Computed values

PtHg2Zn3 in P4/mmm by PET-MAD-S 1.6 (machine-learned potential) (remark: without LO-TO splitting) => highest-frequency Γ mode without LO–TO splitting 171 cm-1
ordered Mg0.125Hg0.25Zn0.625Se in P3m1 by r2SCAN meta-GGA (remark: without LO-TO splitting) => highest-frequency Γ mode without LO–TO splitting 325 cm-1
LaIrAl3 in I4mm by N12 (remark: without LO-TO splitting) => highest-frequency Γ mode without LO–TO splitting 354 cm-1
RhPdZnAl in P4mm by SOGGA (remark: without LO-TO splitting) => highest-frequency Γ mode without LO–TO splitting 339 cm-1
Ir2CoNi in I-4m2 by PET-OMat-S (machine-learned potential) (remark: without LO-TO splitting) => highest-frequency Γ mode without LO–TO splitting 234 cm-1
c-boron nitride, ε_[001] = +2.4%, uniaxial by HISS (remark: without LO-TO splitting) => highest-frequency Γ mode without LO–TO splitting 1097 cm-1 [experiment: unstrained BN (zinc blende, F-43m): highest zone-centre phonon 1055 cm⁻¹ (UV Raman)]
C6H4ClNO2 in P1, at p = 2 GPa by rVV10 (remark: without LO-TO splitting) => highest-frequency Γ mode without LO–TO splitting 3151 cm-1
wurtzite magnesium selenide, under biaxial strain of -3% in the (10-10) plane by r2SCAN meta-GGA (remark: without LO-TO splitting) => highest-frequency Γ mode without LO–TO splitting 302 cm-1
FeCo3Cu2 in P2/m by DFT (PBEsol) (remark: without LO-TO splitting) => highest-frequency Γ mode without LO–TO splitting 291 cm-1
ordered Mg0.25Zn0.75Se0.5Te0.5 in P3m1, under biaxial strain of -3.6% in the (0001) plane by vdW-DF2 (remark: without LO-TO splitting) => highest-frequency Γ mode without LO–TO splitting 290 cm-1
Rh2CdIn3 in Fmmm by PET-MAD-S 1.6 (machine-learned potential) (remark: without LO-TO splitting) => highest-frequency Γ mode without LO–TO splitting 234 cm-1
ordered CdGeAs0.5P1.5 in C2 by DFT (PBEsol) (remark: without LO-TO splitting) => highest-frequency Γ mode without LO–TO splitting 370 cm-1
ZrRuRh2B in P4/mmm by MACE-MPA-0 (machine-learned potential) (remark: without LO-TO splitting) => highest-frequency Γ mode without LO–TO splitting 578 cm-1
Ba2MgCu in R3m by r2SCAN meta-GGA (remark: without LO-TO splitting) => highest-frequency Γ mode without LO–TO splitting 211 cm-1
ordered Mg0.25Hg0.75S0.5Te0.5 in Pm, under biaxial strain of +1.6% in the (001) plane by SevenNet-l3i5 (machine-learned potential) (remark: without LO-TO splitting) => highest-frequency Γ mode without LO–TO splitting 304 cm-1
V2Ga3 in C2/m, in the V2Al3 lattice by SevenNet-l3i5 (machine-learned potential) (remark: doubtful: it relaxed to a cell whose proportions differ from the given one's by over 8%; without LO-TO splitting) => highest-frequency Γ mode without LO–TO splitting 273 cm-1